Co3H2 [P-31c, No. 163] by r2SCAN -> bulk modulus K 222 GPa
PtN2 [Pa-3] by r2SCAN -> bulk modulus K 321 GPa [experiment: bulk modulus 354 GPa (X-ray equation of state)]
AlGe3MoV [C2, No. 5] by r2SCAN -> bulk modulus K 147 GPa
CoTi2Zr [Pnma, No. 62] by r2SCAN -> bulk modulus K 116 GPa
AsRb3S3Te [Pnma, No. 62] by r2SCAN -> bulk modulus K 8 GPa
B2FeMnY [I-4m2, No. 119] by r2SCAN -> bulk modulus K 126 GPa
CoMo12Ta3 [Pm-3m, No. 221] by r2SCAN -> bulk modulus K 252 GPa
B6LuMnZr [P6mm, No. 183] by r2SCAN -> bulk modulus K 201 GPa
C4Mn3V3 [C2/m, No. 12] by r2SCAN -> bulk modulus K 156 GPa
Cu5MgO8 [P21/c] by r2SCAN -> bulk modulus K 112 GPa
Nb3Fe2Pd [Fd-3m] by PBEsol -> bulk modulus K 204 GPa
GePa2Te [R-3m, No. 166] by r²SCAN+rVV10 -> bulk modulus K 103 GPa
NSc3 [R-3m, No. 166] by r2SCAN -> bulk modulus K 89 GPa
Fe3GaGe2Ti3 [P-62m, No. 189] by r2SCAN -> bulk modulus K 139 GPa
Ba2Cu5O10 [P2/m, No. 10] by r2SCAN -> bulk modulus K 46 GPa
CrRb2S2 [Immm, No. 71] by r²SCAN+rVV10 -> bulk modulus K 34 GPa